Calculated properties

When rhombohedral Sb [#166] is calculated with WC (remark: without LO-TO splitting), the highest zone-center phonon is 136 cm⁻¹. In the lab, Sb (R-3m) shows a highest zone-centre phonon of 149.2 cm⁻¹ (rhombohedral beta-phase (grey arsenic type), Raman spectroscopy).

We ran MACE-MPA-0+D3(BJ) (machine-learned potential) on ScTaO4 [Cmc21] (remark: without LO-TO splitting) and found that its highest zone-center phonon is 967 cm⁻¹.

We ran r²SCAN on orthorhombic Sr3ZrSn2O9 [#25] (remark: doubtful; without LO-TO splitting) and found that its highest zone-center phonon is 788 cm⁻¹.

When monoclinic MgNiO2 [#12] is calculated with GGA-PBE (remark: doubtful; without LO-TO splitting), the highest zone-center phonon is 543 cm⁻¹.

When rutile SnO2 (shear strain of +3.6% between the [100] and [001] directions) is calculated with AM05 (remark: without LO-TO splitting), the highest zone-center phonon is 717 cm⁻¹. As measured, unstrained SnO2 (rutile (cassiterite), P42/mnm) has a highest zone-centre phonon of 773 cm⁻¹ (Raman).

We ran GGA-PBE on Ni2In3 [P-3m1] (remark: without LO-TO splitting) and found that its highest zone-center phonon is 196 cm⁻¹.

We ran PET-OMAD-S+D3(BJ) (machine-learned potential) on wurtzite InP [P63mc] (-1% biaxial strain in the (0001) plane) (remark: without LO-TO splitting) and found that its highest zone-center phonon is 341 cm⁻¹. Measurements on InP (F-43m) find a highest zone-centre phonon of 304 cm⁻¹ (at room temperature, by Raman scattering, on a single crystal).

When orthorhombic ScTaB4 [#47] is calculated with PET-OMAD-S (machine-learned potential) (remark: without LO-TO splitting), the highest zone-center phonon is 818 cm⁻¹.

We ran GGA-PBEsol on HgZn3S4 [Pm] (remark: without LO-TO splitting) and found that its highest zone-center phonon is 340 cm⁻¹.

We ran SevenNet-l3i5 (machine-learned potential) on YAgOS [P3m1] (remark: without LO-TO splitting) and found that its highest zone-center phonon is 433 cm⁻¹.

When orthorhombic TiSn3O8 [#71] (under uniaxial strain of -4.5% in the [100] direction) is calculated with rigid-ion Morse (force field) (remark: without LO-TO splitting), the highest zone-center phonon is 890 cm⁻¹.

When pyrite-type PdAs2 is calculated with GGA-PBE (remark: without LO-TO splitting), the highest zone-center phonon is 249 cm⁻¹.